[HSE06] CsCl-type CsBr in #221 (remark: of the electrons alone, at long wavelengths): RI = 1.67, birefringence = 0.000 [experiment: refractive index = 1.6984 (at 589.3 nm)]
[r2SCAN] rock-salt LiI, structure from r2SCAN with the rVV10 vdW correction (remark: of the electrons alone, at long wavelengths): RI = 1.97, birefringence = 0.000 [experiment: refractive index = 1.955 (NaCl type, at 589 nm, 291 K)]
[BLYP] cubic perovskite TiSrO3 (remark: of the electrons alone, at long wavelengths): RI = 2.50, birefringence = 0.000 [experiment: refractive index = 2.49; TiSrO3 (phase not stated): size of the birefringence = 0.0024 (single crystal, fully 18O-substituted, approximate low-temperature maximum, under 1.40 kV/cm along [110], rotating analyzer)]
[RPBE] rock-salt RbI in Fm-3m (remark: of the electrons alone, at long wavelengths): RI = 1.58, birefringence = 0.000 [experiment: refractive index = 1.623 (cubic, at 1000 nm)]
[r²SCAN+rVV10 with independent particles and HSE06's gap] chalcopyrite InAgTe2, structure from r2SCAN with the rVV10 vdW correction (remark: at long wavelengths): RI = 3.01, birefringence = 0.00816 [experiment: refractive index = 3.4 (chalcopyrite)]
[PBE] γ-CuCl (remark: of the electrons alone, at long wavelengths): RI = 2.29, birefringence = 0.000 [experiment: refractive index = 1.93 (cubic)]
[PBE0] orthorhombic AlSmO3 (remark: of the electrons alone, at long wavelengths): RI = 1.98, birefringence = 0.0320
[revPBE+D3] zinc chromium oxide ZnCr2O4 in #227 (remark: of the electrons alone, at long wavelengths): RI = 2.44, birefringence = 0.000
[r²SCAN with independent particles and HSE06's gap, at long wavelengths] hexagonal ZnS, geometry optimized with r2SCAN: RI = 2.28, birefringence = 0.0170 [experiment: ZnS (phase not stated): refractive index = 2.36 (Ag-activated scintillator); ZnS (wurtzite, P63mc): size of the birefringence = 0.02]
[HSE06] NbSbO4 in Pna21 (remark: of the electrons alone, at long wavelengths): RI = 2.25, birefringence = 0.0444 [experiment: refractive index = 2.4588 (stibiocolumbite, single crystal, at 589 nm, greatest principal value)]
[PBE] lithium magnesium vanadium oxide LiMgVO4 in #63 (remark: of the electrons alone, at long wavelengths): RI = 1.89, birefringence = 0.0237
[r2SCAN] HgSb4S8 in C2/c (remark: of the electrons alone, at long wavelengths): RI = 2.97, birefringence = 0.528
[r²SCAN+rVV10] CsCl-type TlBr in Pm-3m (remark: of the electrons alone, at long wavelengths): RI = 2.39, birefringence = 0.000 [experiment: refractive index = 2.35 (at 5000 nm)]
[revPBE] barium erbium zinc oxide BaEr2ZnO5 in #62 (remark: of the electrons alone, at long wavelengths): RI = 2.12, birefringence = 0.0210
[r2SCAN] orthorhombic GeSe, structure from r2SCAN with the rVV10 vdW correction (remark: of the electrons alone, at long wavelengths): RI = 3.56, birefringence = 0.190 [experiment: refractive index = 4.25 (at 589 nm)]
[HSEsol] α-Al2O3 in #167 (remark: of the electrons alone, at long wavelengths): RI = 1.75, birefringence = 0.00800 [experiment: refractive index = 1.761 (sapphire, single crystal, at 775 nm), size of the birefringence = 0.0079 (sapphire, single crystal, at 900 nm)]
[r2SCAN] wurtzite AlN (remark: of the electrons alone, at long wavelengths): RI = 2.05, birefringence = 0.0466 [experiment: refractive index = 2.2]
[r2SCAN] NaCl-type BaO, r2SCAN-D4 optimized structure (remark: of the electrons alone, at long wavelengths): RI = 1.97, birefringence = 0.000 [experiment: refractive index = 1.98 (at 589 nm, made by fusion)]
[PBE+D3] zinc-blende CdTe (remark: of the electrons alone, at long wavelengths): RI = 2.96, birefringence = 0.000 [experiment: refractive index = 2.6 (at 10000 nm)]
[PBE0] scheelite-type MoCaO4 in #88 (remark: of the electrons alone, at long wavelengths): RI = 1.87, birefringence = 2.87e-05 [experiment: refractive index = 1.974 (powellite, tetragonal, at 589 nm), size of the birefringence = 0.011 (powellite, at 589 nm)]
[r²SCANh] rhombohedral KIO3 in #160 (remark: of the electrons alone, at long wavelengths): RI = 1.79, birefringence = 0.131 [experiment: KIO3 (monoclinic): refractive index = 1.828 (single crystal, at 589 nm, middle principal value)]
[HSEsol] cubic Mg2Ge (remark: of the electrons alone, at long wavelengths): RI = 3.65, birefringence = 0.000 [experiment: refractive index = 3.9 (at 550 nm, approximate value)]
[revPBE] rock-salt LiBr (remark: of the electrons alone, at long wavelengths): RI = 1.81, birefringence = 0.000 [experiment: refractive index = 1.784 (at 589.3 nm)]
[LDA] TaGa3Ca3Si2O14 in #150 (remark: of the electrons alone, at long wavelengths): RI = 1.89, birefringence = 0.0843